First-principles data

Calculations on TaIrNiZn in #119 with SevenNet-l3i5 (machine-learned potential) yield a volume per atom of 14.3 Å³/atom. Calculations on Cu2ScAlS4 in I-42m with r²SCAN yield a volume per atom of 19.5 Å³/atom. Calculations on La6BiO12 in #148 with MACE-MPA-0 (machine-learned potential) (remark: without LO-TO splitting) yield a highest-frequency Γ mode without LO–TO splitting of 566 cm-1. With LDA, we obtain for Ti2S in P63/mmc a volume per atom of 15.1 Å³/atom. Experimentally, Ti2S (Pnnm) has a volume of 14.72 Å³/atom (diffraction). With vdW-DF2, we obtain for ordered Mg0.8Zn0.2Te in #160 a directionally averaged hole effective mass (harmonic mean) of 0.326 m_0. With PBEsol, we obtain for Hf2TiGeC4 in #156 a theoretical direct band gap of 1.006 eV. Calculations on GeCu2O4 in #15 (-1.2% strain applied along the [100] axis) with HSE06 yield a lowest optical-branch frequency at the BZ center (negative for an imaginary mode) of 114.3 cm-1. Calculations on LaSF in #166 with AM05 yield a structural energy difference relative to the P4/nmm form of 116.1 meV/atom. Calculations on Cd3MgS3Se in P3m1 with r²SCAN yield a theoretical electronic band gap of 1.58 eV. Calculations on TaNi3 in #221 with HSE06 yield a formation energy from the elements of -0.07 eV/atom. Calculations on D022 TaPt3 with MACE-MPA-0 (machine-learned potential) yield a volume per atom of 15.9 Å³/atom. As measured, TaPt3 (Pmmn) has a volume of 15.39 Å³/atom (diffraction). With AM05, we obtain for MgPd5As in P4/mmm a DOS near EF (about ±0.2 eV) of 0.354 states/eV per atom. Calculations on 3R-WS2 (+3.6% strain applied along the [11-20] axis) with CHGNet 0.3.0+D3(BJ) (machine-learned potential) yield a volume per atom of 17.8 Å³/atom. Experiment gives unstrained WS2 (R3m) a volume of 17.74 Å³/atom (diffraction). With r²SCAN+D3(BJ)-ATM, we obtain for Ca2CdSO6 in #148 a lowest optical-branch frequency at the BZ center (negative for an imaginary mode) of 133.7 cm-1, an average high-frequency dielectric constant of 3.914, a zero-frequency electronic refractive index (directional average) of 1.978 and a Δn (ne − no) of -0.043. Calculations on AgInC4N4 in #215 (pressurized to 1.5 GPa) with HSE06 yield a theoretical electronic band gap of 5.65 eV. Calculations on Be4TeO7 in #216 with r²SCAN yield a volume per atom of 9.1 Å³/atom. Measurements on it find a volume of 9.06 Å³/atom (diffraction). Calculations on Zr2AgCu in #123 with LDA (VWN) yield a DOS near EF (about ±0.2 eV) of 1.001 states/eV per atom and a Fermi-surface average of vF of 4.178 10⁵ m/s. Calculations on ZnO (biaxially strained by -2.4% in the (10-10) plane) with HSE06 yield a lowest optical-branch frequency at the BZ center (negative for an imaginary mode) of 95.20 cm-1. Calculations on W2NbRu2Cu in #99 with HSE06 yield a volume per atom of 14.7 Å³/atom. Calculations on ZnGa2O4 in #74 with HISS (remark: doubtful) yield a directionally averaged hole effective mass (harmonic mean) of 1.664 m_0. With r²SCAN, we obtain for Sc2TiO5 in #36 (remark: without LO-TO splitting) a highest-frequency Γ mode without LO–TO splitting of 927 cm-1. With LDA, we obtain for ordered AgI0.25Cl0.75 in #221 a formation energy from the elements of -0.45 eV/atom. Calculations on SrGeP2O8 in C2/m with PBEsol yield a formation energy from the elements of -2.42 eV/atom. Calculations on TiV4AlC2 in #187 with MACE-MPA-0 (machine-learned potential) yield a bulk modulus B0 of 204 GPa. With PBEsol, we obtain for BaSr3Li3AgAs4 in Cm (remark: doubtful) a me* of 0.37 m_0. With r²SCAN, we obtain for Na2Ca2AsP in P-4m2 a calculated density of 2.410 g/cc, an average nearest-neighbor distance of 2.948 Å, an average nearest-neighbor distance around P (CN = 8) of 2.948 Å and an average nearest-neighbor distance around As (CN = 8) of 2.974 Å. Calculations on ordered Ba0.5Ca0.5As in #187 (+2% strain applied along the [1-100] axis) with LDA yield a strain energy per atom of 2.155 meV/atom and an axial stress under uniaxial loading (tensile positive) of 1.193 GPa. With GFN1-xTB (tight binding), we obtain for Pb4CdTe5 in #139 (remark: without LO-TO splitting) a highest-frequency Γ mode without LO–TO splitting of 152 cm-1. With r²SCAN, we obtain for WCoPt in Imm2 an a-axis length of 2.702 Å, a b-axis lattice constant of 3.702 Å, a cell length c of 8.181 Å, a calculated density of 17.77 g/cc and an average nearest-neighbor distance of 2.610 Å. With PBEsol on HSE06 bands + spin-orbit coupling, we obtain for ordered Sn0.125Si0.875 in #115 (remark: doubtful) an isotropic average of the electron mobility at T = 300 K of 753.9 cm2/V·s, a basal-plane electron mobility at 300 K of 1087 cm2/V·s, a c-axis component of the electron mobility tensor at 300 K of 87.70 cm2/V·s, a 300 K electron mobility averaged within the strain plane of 1087 cm2/V·s, an out-of-plane electron mobility at 300 K under in-plane strain of 87.70 cm2/V·s and a 300 K hole mobility μp, avg. over crystal directions of 2588 cm2/V·s. With WC+SOC, we obtain for FeIn in #221 a net magnetization of 1.06 μ_B/atom. Calculations on Cu2Te2S in #12 with LDA yield a volume per atom of 21.5 Å³/atom.